Calculated properties

DFT (r2SCAN) predicts that TlMnFeS3 in Ama2 has a volume of 23.8 Å³/atom. DFT (r2SCAN) predicts that Na2TiN2 in P4/nmm has a volume of 12.2 Å³/atom. DFT-PBE predicts that Y2Fe3Ir in R-3m has a volume of 16.8 Å³/atom. DFT-PBE gives CaGeSi in Cmcm a volume of 23.0 Å³/atom. DFT (r2SCAN) gives Mn6OsIr6 in I4mm a volume of 13.6 Å³/atom. DFT (r2SCAN) predicts that Cs4CdP2 in R-3m has a volume of 45.7 Å³/atom. DFT (r2SCAN) predicts that ScCu4Al in F-43m has a volume of 13.6 Å³/atom. r2SCAN+rVV10 predicts that KSc2InTe4 in P2/m has a volume of 31.2 Å³/atom. DFT (r2SCAN) predicts that Tb3ScS6 in C2 has a volume of 25.0 Å³/atom. DFT-PBEsol predicts that ZrBeC in P-6m2 has a volume of 10.2 Å³/atom. r2SCAN+rVV10 predicts that CuScS2 in P3m1 has a volume of 17.9 Å³/atom. Measurements on it find a volume of 18.40 Å³/atom (diffraction). r2SCAN+rVV10 gives CsZn4SbO7 in P6_3mc a volume of 12.7 Å³/atom. DFT (r2SCAN) predicts that MgNi4Al2Sn in P4/mmm has a volume of 13.1 Å³/atom. DFT (r2SCAN) gives LuTiO3 in R32 (no spin) a volume of 12.0 Å³/atom. DFT (r2SCAN) gives Fe4Rh in R-3m a volume of 12.4 Å³/atom. DFT (r2SCAN) predicts that SrBeGe in P-6m2 has a volume of 22.0 Å³/atom. DFT-PBE predicts that ScFeC in P4_2/mmc has a volume of 13.1 Å³/atom. DFT (r2SCAN) gives Na3N in P6/mmm a volume of 19.9 Å³/atom. In experiments on Na3N (Pm-3m), the volume is 26.37 Å³/atom (293 K, diffraction). r2SCAN+rVV10 predicts that Pt2SeBr2 in I-4m2 has a volume of 24.3 Å³/atom. DFT-PBE gives Hf6CoGa2 in P-62m a volume of 19.4 Å³/atom. r2SCAN+D4 predicts that Hg5Al2I2Br6 in P-1 has a volume of 33.6 Å³/atom. r2SCAN+rVV10 predicts that Cs3TlV2O6F2 in P-3m1 has a volume of 20.6 Å³/atom. DFT (r2SCAN) gives NaZr2(AsO4)3 in R-3c a volume of 15.7 Å³/atom. Measurements on NaZr2(AsO4)3 (R-3c) find a volume of 15.52 Å³/atom (diffraction). r2SCAN+rVV10 predicts that Li3GaBr4 in Pm-3m has a volume of 23.4 Å³/atom.